## PdSn (Pnma), +1% biaxial strain in the (010) plane
LAK results
DOS near E<sub>F</sub> (about ±0.2 eV): 0.219 states/eV per atom

## PbF<sub>2</sub> (plumbous fluoride) (P2<sub>1</sub>2<sub>1</sub>2<sub>1</sub>), in the SnF<sub>2</sub> lattice
DFT (PBEsol) results
nearest-neighbor distance averaged over all atoms: 2.327 Å
average of the 4 shortest interatomic distances from the Pb site: 2.358 Å

## BiTaS2Se2 (Cm), -1.5% uniaxial strain along [010]
PBE+D3(BJ) results
average volume per atom: 23.8 Å³ per atom

## ilmenite-type lithium metaniobate (R-3)
DFT (PBE) results
remark: doubtful: it includes the strain energy of another functional's geometry
E<sub>form</sub>: -2.59 eV per atom
lab value: LiNbO3 (R3c): formation enthalpy = -1338 kJ/mol

## Mn<sub>2</sub>Ir<sub>4</sub>HgGe (R-3m), biaxially strained by +3% in the (0001) plane
DFT (PBE) results
net magnetization: 1.02 μB per atom

## Ti6GaSb (P-6m2)
DFT (PBE) results
DOS near E<sub>F</sub> (about ±0.2 eV): 1.034 states/eV per atom

## high quartz (silicon(IV) oxide), biaxially strained by -2% in the (0001) plane
non-SCC DFTB (tight binding) results
average volume per atom: 12.8 Å³ per atom
lab value: unstrained SiO2 (P6222): volume = 13.23 Å³/atom (diffraction)

## wurtzite SiGe, biaxially strained by +1.2% in the (11-20) plane
Tersoff (force field) results
remark: without LO-TO splitting
ω<sub>max</sub>(Γ): 442 cm-1
lab value: Si0.5Ge0.5 (diamond-type random alloy, Fd-3m): highest zone-centre phonon = 490 cm⁻¹ (film, 300 K, Raman scattering)

## Cs<sub>2</sub>Zn<sub>3</sub>ZrF<sub>12</sub> (R-3m)
PET-OMat-S (machine-learned potential) results
VRH shear modulus G: 18.77 GPa
Hill-averaged Young's modulus: 48.42 GPa
C<sub>11</sub>: 71.27 GPa
C<sub>12</sub>: 32.07 GPa
C<sub>13</sub>: 21.91 GPa
C<sub>33</sub>: 56.42 GPa

## corundum-type Mg4Ta2O9 (P-3c1)
DFT (PBE) results
a-axis length: 5.207 Å
c: 14.17 Å
density: 6.018 g cm⁻³
nearest-neighbor distance averaged over all atoms: 1.980 Å
lab value: a = 5.163, c = 14.035 Å (single crystal, single-crystal X-ray diffraction)

## GePtF<sub>6</sub> (R-3m)
SevenNet-0 (machine-learned potential) results
remark: without LO-TO splitting
ω<sub>max</sub>(Γ): 592 cm-1

## RuVO<sub>4</sub> (Cmmm), in the RuNbO<sub>4</sub> lattice
DFT-LDA results
nearest-neighbor distance averaged over all atoms: 1.967 Å
average of the 6 shortest interatomic distances from the V site: 1.970 Å

## zinc-blende cadmium monosulfide (F-43m)
Stillinger-Weber (force field) results
VRH shear modulus G: 41.66 GPa
Hill-averaged Young's modulus: 101.8 GPa
C<sub>11</sub>: 108.0 GPa
C<sub>12</sub>: 37.56 GPa
C<sub>44</sub>: 46.58 GPa
Poisson's ratio from the Hill-averaged bulk and shear moduli: 0.222
lab value: CdS (P63mc): Young's modulus = 45 GPa; CdS (hexagonal, P63mc): shear modulus = 15 GPa (293 K, polycrystal average from single-crystal data), Poisson's ratio = 0.38 (293 K, polycrystal average from single-crystal data)

## YAl<sub>2</sub> (yttrium dialuminide) (Fd-3m), at 2 GPa
WC results
calculated energy band gap: 0.00 eV
lab value: YAl2 (Fd-3m) at ambient pressure: band gap = 0 eV (a metal, no gap)

## Ga<sub>2</sub>Al<sub>3</sub>BN<sub>6</sub> (P3m1)
PET-OMAD-S (machine-learned potential) results
bulk modulus K: 204 GPa

## TiSn3O8 (I-42m)
DFT (PBEsol) results
lowest optical-branch frequency at the BZ center (negative for an imaginary mode): -104.9 cm-1
average electronic part of the relative permittivity: 5.720
long-wavelength index of refraction (isotropic average): 2.392
n<sub>e</sub> − n<sub>o</sub>: -0.101

## cubic perovskite PbSnO3 (Pm-3m), at 9 GPa
BLYP results
calculated minimum direct band gap: 2.410 eV
lab value: PbSnO3 (Fd-3m) at ambient pressure: band gap = 2.8 eV (powder, UV-vis diffuse reflectance)

## Ge<sub>3</sub>Si<sub>5</sub> (Amm2), uniaxial strain ∥ [010]: -2.4%
GFN1-xTB (tight binding) results
strain energy: 4.797 meV atom⁻¹
longitudinal stress in uniaxial tension (+) or compression (−): -2.794 GPa

## 14H-carborundum (P3m1), biaxially strained by +1.5% in the (10-10) plane
GFN1-xTB (tight binding) results
strain energy: 6.990 meV atom⁻¹
mean in-plane stress (negative in compression): 6.507 GPa

## α-tin(II) oxide (P4/nmm)
vdW-DF results
remark: doubtful: it relaxed to a cell whose proportions differ from the given one's by over 8%
calculated energy band gap: 1.20 eV
lab value: band gap = 0.7 eV

## Li2Fe2PAs (P4mm), no spin
DFT (PBEsol) results
DOS near E<sub>F</sub> (about ±0.4 eV): 0.557 states/eV per atom

## MnPtBi (P42/mmc)
MACE-MPA-0 (machine-learned potential) results
E<sub>form</sub>: -0.06 eV per atom

## BaAl<sub>2</sub>SnO<sub>6</sub> (R3)
MACE-MPA-0 (machine-learned potential) results
remark: without LO-TO splitting
ω<sub>max</sub>(Γ): 678 cm-1

## HfZr<sub>3</sub>S<sub>2</sub>Se<sub>6</sub> (Pm)
PBE+D3(BJ) results
bulk modulus K: 37 GPa